{"compound": "Ag2Pd5S", "space_group": "I4mm, No. 107", "method": "PET-OMat-S (machine-learned potential)", "energy of formation [eV per atom]": -0.08}
{"compound": "AlB4N5", "space_group": "I-4, No. 82", "system": "+3% uniaxial strain along [001]", "method": "HSE", "mean transverse strain [%]": -0.676}
{"compound": "AlFeRuTa", "space_group": "F-43m, No. 216", "method": "HISS", "calculated band gap [eV]": 1.54}
{"compound": "Sn2InAg4Sb", "space_group": "Pmm2, No. 25", "method": "r²SCAN", "density [g/cm³]": 8.528, "mean distance to the nearest neighbour [Å]": 2.884, "lattice constant a [Å]": 3.625, "lattice constant b [Å]": 4.538, "lattice constant c [Å]": 10.72, "mean distance from the Ag site to its 9 nearest neighbours [Å]": 2.970}
{"compound": "Ge3Se2Te", "space_group": "P3m1", "method": "r2SCAN+rVV10", "bulk modulus [GPa]": 39}
{"compound": "TiOBr", "space_group": "Pmmn", "method": "BEEF-vdW", "volume [Å³ per atom]": 19.6, "measured": "volume = 18.77 Å³/atom (diffraction)"}
{"compound": "HfTi2C4", "space_group": "Immm", "method": "MACE-MPA-0 (machine-learned potential)", "remark": "without LO-TO splitting", "top optical phonon [cm⁻¹]": 795}
{"compound": "CoTi3Hf3Sb2", "space_group": "P-62m, No. 189", "method": "PET-OMat-S (machine-learned potential)", "shear modulus (Hill average) [GPa]": 57.49, "Young's modulus (Hill average) [GPa]": 148.2, "elastic constant C11 [GPa]": 201.3, "elastic constant C12 [GPa]": 90.36, "elastic constant C13 [GPa]": 77.61, "elastic constant C33 [GPa]": 164.8}